{"compound": "SiGe", "space_group": "P3m1", "system": "at 6 GPa", "expt.": "Si0.5Ge0.5 (diamond-type random alloy, Fd-3m): highest zone-centre phonon = 490 cm⁻¹ (film, 300 K, Raman scattering)", "method": "GFN1-xTB (tight binding)", "remark": "without LO-TO splitting", "highest optical phonon frequency at Γ [1/cm]": 375}
{"compound": "Nb3V2Cr", "space_group": "Cmmm", "system": "+3.6% biaxial strain in the (001) plane, other dimensions held", "method": "PET-MAD-S 1.6 (machine-learned potential)", "remark": "without LO-TO splitting", "highest optical phonon frequency at Γ [1/cm]": 227}
{"compound": "D022 Pd3In", "system": "+0.75% uniaxial strain along [110]", "method": "HSE06", "remark": "without LO-TO splitting", "highest optical phonon frequency at Γ [1/cm]": 199}
{"compound": "ZnGa4P4S", "space_group": "R3m", "method": "PBEsol", "remark": "without LO-TO splitting", "highest optical phonon frequency at Γ [1/cm]": 378}
{"compound": "Al8PAs7", "space_group": "R3m", "method": "r²SCAN", "remark": "without LO-TO splitting", "highest optical phonon frequency at Γ [1/cm]": 449}
{"compound": "CdInBiTe", "space_group": "R3m", "method": "PET-OMAD-S (machine-learned potential)", "remark": "without LO-TO splitting", "highest optical phonon frequency at Γ [1/cm]": 150}
{"compound": "SrRuGa", "space_group": "P4/nmm", "method": "PBEsol", "remark": "without LO-TO splitting", "highest optical phonon frequency at Γ [1/cm]": 248}
{"compound": "Sn4SiGe3", "space_group": "Pmm2", "method": "r²SCAN", "remark": "without LO-TO splitting", "highest optical phonon frequency at Γ [1/cm]": 345}
{"compound": "RbKBaSrBr6", "space_group": "R3", "method": "r²SCAN", "remark": "without LO-TO splitting", "highest optical phonon frequency at Γ [1/cm]": 142}
{"compound": "Sr3Ca3CoCu2Al3", "space_group": "Cm", "system": "at 0.5 GPa", "method": "r²SCAN", "remark": "without LO-TO splitting", "highest optical phonon frequency at Γ [1/cm]": 303}
{"compound": "Mg4ZnS5", "space_group": "I4/m", "method": "PBEsol", "remark": "without LO-TO splitting", "highest optical phonon frequency at Γ [1/cm]": 296}
{"compound": "BeZnTe2", "space_group": "P3m1", "method": "optPBE-vdW", "remark": "without LO-TO splitting", "highest optical phonon frequency at Γ [1/cm]": 438}
{"compound": "WCu2", "space_group": "P6/mmm", "system": "on the lattice of TiCu2", "method": "MACE-MPA-0 (machine-learned potential)", "remark": "without LO-TO splitting", "highest optical phonon frequency at Γ [1/cm]": 237}
{"compound": "Mg2HfIn", "space_group": "P4/mmm", "method": "HSE06", "remark": "without LO-TO splitting", "highest optical phonon frequency at Γ [1/cm]": 273}
{"compound": "InGa3PSb3", "space_group": "Pmm2", "system": "on the lattice of InAl3PSb3", "method": "HSE06", "remark": "without LO-TO splitting", "highest optical phonon frequency at Γ [1/cm]": 314}
{"compound": "In2Al4P3Sb3", "space_group": "P3m1", "method": "PBEsol", "remark": "without LO-TO splitting", "highest optical phonon frequency at Γ [1/cm]": 431}
{"compound": "WMoPt4", "space_group": "P4/mmm", "system": "+2.4% uniaxial strain along [001]", "method": "r²SCAN", "remark": "without LO-TO splitting", "highest optical phonon frequency at Γ [1/cm]": 225}
{"compound": "V2PdN", "space_group": "R-3m", "method": "PBEsol", "remark": "without LO-TO splitting", "highest optical phonon frequency at Γ [1/cm]": 668}
{"compound": "TeO2", "space_group": "C2", "expt.": "TeO2 (alpha-TeO2 tetragonal, P41212): highest zone-centre phonon = 784 cm⁻¹ (single crystal, polarized Raman)", "method": "r²SCAN", "remark": "doubtful: it relaxed to a cell whose proportions differ from the given one's by over 8%; without LO-TO splitting", "highest optical phonon frequency at Γ [1/cm]": 782}
{"compound": "Hf4Se3S5", "space_group": "P3m1", "method": "rVV10", "remark": "without LO-TO splitting", "highest optical phonon frequency at Γ [1/cm]": 305}
{"compound": "BaGa", "space_group": "R-3m", "system": "+3% uniaxial strain along [11-20]", "method": "BEEF-vdW", "remark": "without LO-TO splitting", "highest optical phonon frequency at Γ [1/cm]": 188}
{"compound": "HfCu3", "space_group": "Pm-3m", "system": "on the lattice of VCu3", "method": "optB88-vdW", "remark": "without LO-TO splitting", "highest optical phonon frequency at Γ [1/cm]": 239}
{"compound": "ScGaAlN3", "space_group": "I4mm", "system": "at 2.5 GPa", "method": "r²SCAN", "remark": "without LO-TO splitting", "highest optical phonon frequency at Γ [1/cm]": 751}
{"compound": "CdRh2Sn", "space_group": "Fm-3m", "method": "HISS", "remark": "without LO-TO splitting", "highest optical phonon frequency at Γ [1/cm]": 188}